Computed values

DFT (PBEsol) gives LiCd2GaS4 [I-42m, no. 121] a frequency of the lowest Γ-point optical mode (negative values denote imaginary frequencies) of 65.54 cm⁻¹, an orientationally averaged electronic relative permittivity ε_r,∞ of 5.566 and a zero-frequency electronic refractive index (directional average) of 2.359.
DFT (PBEsol) gives Sr2Ag [Pnnm, no. 58] (at 1 GPa) a volume of 39.5 Å³/atom.
mBEEF gives GaAlO2 [R-3m] (+2.4% uniaxial strain along [1-100]) a volume of 10.5 Å³/atom.
DFT (PBEsol) predicts that WRu4Al3 [Pmmm, no. 47] has a θ_D^el of 478.0 K.
MS2 predicts that Zr7In [Fm-3m] (remark: doubtful: it includes the strain energy of another functional's geometry) has a ΔE_f of -0.08 eV per atom.
mBEEF gives Cd4Zn2Al [I4/mmm, no. 139] an electronic DOS in a window of about ±0.2 eV centered on the Fermi energy of 0.345 states/eV per atom.
optB88-vdW predicts that HfZrTiSSe5 [P1, no. 1] has a ΔE_mix vs. Cm Hf2ZrSSe5 and Cm ZrTi2SSe5 of 6.048 meV/atom.
HSE06 hybrid DFT predicts that ordered In0.5Al0.5Sb [P-4m2, no. 115] (-1.6% biaxial strain parallel to (001)) has a frequency of the lowest Γ-point optical mode (negative values denote imaginary frequencies) of 39.66 cm⁻¹.
r2SCAN meta-GGA predicts that Hf2N2S [I4/mmm, no. 139] has a static dielectric constant ε_0 of 14.3.
PBEsol+SOC predicts that YNbSi [P4/nmm] has an electronic DOS in a window of about ±0.2 eV centered on the Fermi energy of 1.029 states/eV per atom.
PET-MAD-S 1.6 (machine-learned potential) gives Ca2CN2BrI [Cm, no. 8] a compression modulus of 19 GPa.
PBEsol+DMFT gives YNi4Ge [Cmmm] a computed bandgap of 0.00 eV.
r2SCAN meta-GGA predicts that Pb6Bi3IBr2 [C2/m, no. 12] has a ⟨d⟩ from the Pb site to its 6 NNs of 3.304 Å.
DFT (PBEsol) gives ordered Hf0.5Zr0.5N [P4/mmm, no. 123] a longitudinal sound speed in the polycrystalline material of 6.825 km s⁻¹, a transverse acoustic velocity v_T in polycrystalline form of 3.927 km s⁻¹ and a θ_D^el of 573.5 K.
HSE06 hybrid DFT gives YMoN3 [Ama2] a frequency of the lowest Γ-point optical mode (negative values denote imaginary frequencies) of 79.19 cm⁻¹.
WC predicts that ordered HfSn0.5Si0.5O4 [I-4m2, no. 119] has an electron effective mass m* of 0.55 mₑ.
r2SCAN meta-GGA predicts that CaNi2As2 [P-3m1, no. 164] has an electronic DOS in a window of about ±0.2 eV centered on the Fermi energy of 0.583 states/eV per atom, an unscreened plasma energy averaged over polarisation directions of 4.755 eV, a ħω_p,ab of 5.282 eV, a Drude plasma energy ħω_p along the c axis of 3.467 eV, a mean ρ_0 × λ over crystal directions of 11.93 10⁻¹⁶ Ω m² and a basal-plane resistivity scaling figure of merit (ρ_0λ) of 9.717 10⁻¹⁶ Ω m². As measured, CaNi2As2 (I4/mmm) has a plasma energy of 4.34 eV (single crystal, in the basal plane, 300 K, ab-plane reflectance).
DFT (PBEsol) predicts that BaMg3La2 [P4/mmm, no. 123] has a c33 of 39.89 GPa, a c44 of 29.13 GPa, an unscreened plasma energy averaged over polarisation directions of 2.996 eV, a ħω_p,ab of 3.085 eV, a Drude plasma energy ħω_p along the c axis of 2.809 eV and a mean ρ_0 × λ over crystal directions of 19.44 10⁻¹⁶ Ω m².
WC predicts that Cs2NaAuO [P4/mmm, no. 123] has a computed bandgap of 0.65 eV.
GAM gives In5Sb3Se3 [Pmm2, no. 25] a ΔE_f of -0.20 eV per atom.
MS2 gives body-centered cubic niobium (+2% biaxial strain parallel to (001)) an electronic DOS in a window of about ±0.2 eV centered on the Fermi energy of 1.585 states/eV per atom and a mean carrier speed at the Fermi energy of 5.257 10⁵ m/s.
r2SCAN meta-GGA gives NiCo2Cd3 [P4/mmm, no. 123] (using the NiCo2Al3 cell parameters) (remark: doubtful; without LO-TO splitting) a top zone-centre optical mode of 336 cm⁻¹.
SevenNet-l3i5 (machine-learned potential) gives Pb2Hg3Te5 [I-4m2, no. 119] a ΔE_f of -0.18 eV per atom.
HSE06 hybrid DFT predicts that Ca2TaN3 [C2/c] has a volume of 15.3 Å³/atom.
SevenNet-l3i5 (machine-learned potential) gives ScB4N5 [I-4m2, no. 119] (using the AlB4N5 cell parameters) (remark: without LO-TO splitting) a top zone-centre optical mode of 1140 cm⁻¹.
PET-OMat-S (machine-learned potential) predicts that C16 Zr2Ni has a volume of 18.5 Å³/atom. Measurements on it find a volume of 18.47 Å³/atom (diffraction).
PET-OMat-S (machine-learned potential) gives ordered YNi2SiAs0.5P0.5 [Amm2, no. 38] a ΔE_f of -0.91 eV per atom.
DFT (PBEsol) predicts that Ba2AgCuSb2 [P-6m2] (on the lattice of Ba2AgCuAs2) has a computed bandgap of 0.00 eV.
MACE-MPA-0 (machine-learned potential) predicts that Na2HgSiS3Te [Cm, no. 8] (remark: without LO-TO splitting) has a top zone-centre optical mode of 499 cm⁻¹.
PBE0 predicts that InGa3P3Sb [P3m1] has a computed bandgap of 1.03 eV.
DFT (PBEsol) predicts that Na2HfBrI5 [I4mm, no. 107] has a frequency of the lowest Γ-point optical mode (negative values denote imaginary frequencies) of -25.71 cm⁻¹, an orientationally averaged electronic relative permittivity ε_r,∞ of 3.784, a zero-frequency electronic refractive index (directional average) of 1.945 and a birefringence Δn (n_e − n_o) of -0.078.
SCAN predicts that Mg2ZnO3 [P3m1, no. 156] (at 12 GPa) has a volume of 10.3 Å³/atom.